Computed values

When Cs2CdGe3S8 (P212121) is measured, the volume is 28.32 Å³/atom (293 K, diffraction). With optB88-vdW, we obtain for Cs$_{2}$CdGe$_{3}$S$_{8}$ [P2$_{1}$2$_{1}$2$_{1}$] a volume of 28.3 Å³ per atom.
When Fe2Ge3 (P-4c2) is measured, a = 5.585, c = 8.94 Å. Calculations on Fe$_{2}$Ge$_{3}$ [P$\bar{4}$c2] with AM05 yield a lattice constant a of 5.459 Å and a lattice constant c of 8.815 Å.
Experimentally, CdF2 (Fm-3m) has a cohesive energy of 3.32 eV per atom (heats of formation). Calculations on cubic CdF$_{2}$ (r2SCAN-optimized structure) with AFQMC yield a cohesive energy of 3.44 eV per atom.
In the lab, Ba3Er2P4S16 (Pbcn) shows a volume of 24.56 Å³/atom (293 K, diffraction). With r²SCAN+D4, we obtain for Ba3Er2P4S16 [Pbcn] a volume of 24.6 Å³ per atom.
In experiments on Nb2AlC (P63/mmc), a = 3.1, c = 13.8 Å (MAX phase). Calculations on Nb$_{2}$AlC MAX phase [P6$_{3}$/mmc] with vdW-DF-cx yield a lattice constant a of 3.095 Å and a lattice constant c of 13.890 Å.
With SCAN, we obtain for Sr2CaWO6 [P21/c] an energy of formation of -3.05 eV per atom.
With r²SCAN0, we obtain for ZnCr2O4 [Fd-3m] a calculated least direct gap of 6.14 eV.
When ZrO2 (P21/c) is measured, the formation enthalpy is -258.5 kcal/mol, or -3.737 eV/atom (monoclinic, 298 K). Calculations on m-ZrO$_{2}$ with PBE+D3 yield an energy of formation of -3.48 eV per atom.